According to TM, InN (F-43m) (at 10 GPa) has a mean atomic volume of 14.7 Å3/atom. In experiments on InN (P63mc) at ambient pressure, the volume is 15.39 Å³/atom (diffraction). According to r2SCAN, rhombohedral CrMnF₆ (R3̄, no. 148) has a crystallographic density Dx of 3.849 g/cm^3, an average nearest-neighbour interatomic distance of 1.909 Å, a cell parameter a of 4.979 Å, a c lattice constant of 13.32 Å and an avg. NN distance at the Mn site (6 neighbors) of 1.922 Å. According to r2SCAN, Na2ScTiO4 (P2/m) (+1.6% biaxial strain in the (001) plane) has a total magnetic moment per atom of 0.12 μB/atom. At the PBEsol level, hexagonal Ca₃Ag₃AsP₂ (P6̄, no. 174) (remark: without LO-TO splitting) shows a highest Γ-point phonon frequency of 260 cm^-1. At the MACE-MPA-0 (machine-learned potential) level, hexagonal Ti₅Ge₃C (P6₃/mcm, no. 193) shows a polycrystalline shear modulus in the Voigt-Reuss-Hill approximation of 91.01 GPa, an E_Hill of 229.0 GPa, a second-order elastic constant C11 of 283.9 GPa, a second-order elastic constant C12 of 109.7 GPa, a second-order elastic constant C13 of 93.12 GPa and a second-order elastic constant C33 of 263.8 GPa. At the HSE12s level, orthorhombic W₂VSnS₈ (Imm2, no. 44) shows a largest atomic spin magnetic moment of 1.651 Bohr magnetons. According to PBEsol, monoclinic FeIrZn₄ (C2/m, no. 12) has a polycrystalline P-wave velocity of 4.850 km/s, a shear sound speed (polycrystalline) of 2.520 km/s and a Debye temperature from elastic wave velocities of 356.7 K. At the LDA level, trigonal CuPbF₆ (P3, no. 143) (remark: doubtful: it includes the strain energy of another functional's geometry) shows a heat of formation of -1.97 eV per atom. According to r2SCAN, triclinic C₅H₄N₂O₃S₂ (P1̄, no. 2) (-2.4% (001) biaxial strain) has a directionally averaged hole effective mass (harmonic mean) of 1.756 m_0. At the SCAN+rVV10 level, monoclinic OsAsP (P2/m, no. 10) shows a mean atomic volume of 15.6 Å3/atom. At the r2SCAN level, BaBiO3 (Pm-3m) shows a heat of formation of -1.97 eV per atom. According to PBEsol, tetragonal ordered Ca₃Sn₀.₅Si₀.₅O (P4/mmm, no. 123) has a bulk modulus K of 63 GPa.